DFT results

DFT-HSE06 run on LaZnPO [R-3m, rhombohedral] finished: calculated smallest direct gap = 1.971 eV; vs experiment: LaZnPO (P4/nmm): band gap = 1.5 eV (approximate)
DFT-HSE06 run on ordered MgS0.8Se0.2 [I4/mmm, tetragonal] finished: calculated smallest direct gap = 3.674 eV, hole mass (harmonic mean over directions) = 0.472 m_e
DFT-PBEsol run on herzenbergite (SnS), +2.4% biaxial strain parallel to (010) (remark: doubtful: it relaxed to a cell whose proportions differ from the given one's by over 8%) finished: calculated smallest direct gap = 0.797 eV; vs experiment: unstrained SnS (alpha-SnS, orthorhombic Pnma): smallest direct gap = 1.39 eV (single crystal, 27 K, spectroscopic ellipsometry)
PBE0 run on Sc3AlN4 [Pm-3m] finished: calculated smallest direct gap = 2.126 eV
vdW-DF3-opt1 run on Cs2KRbPt2C4 [Cm], -3% biaxial strain in the (010) plane finished: calculated smallest direct gap = 0.981 eV
DFT-HSE06 run on powellite (CaMoO4), -1% biaxial strain parallel to (001) finished: calculated smallest direct gap = 4.887 eV; vs experiment: unstrained CaMoO4 (I41/a): band gap = 3.87 eV (powder, optical band gap)
HISS run on MgCd2Hg2Te5 [I-4m2, tetragonal] finished: calculated smallest direct gap = 1.348 eV
MN12-SX run on Pb2LaNbO6 [I4/m] finished: calculated smallest direct gap = 3.112 eV
DFT-PBEsol run on ScTl2InCl6 [R3, rhombohedral], uniaxially strained by -3% along [1-100] finished: calculated smallest direct gap = 2.592 eV
HISS run on Cs2HSeI [P2_1/m, monoclinic] finished: calculated smallest direct gap = 4.450 eV
MS0 run on Mg3Cd3S4Te2 [P3m1, trigonal], with the lattice vectors of Mg3Zn3S4Te2 finished: calculated smallest direct gap = 1.050 eV
DFT-HSE06 run on Pb4CdSe5 [R-3m, rhombohedral] finished: calculated smallest direct gap = 0.785 eV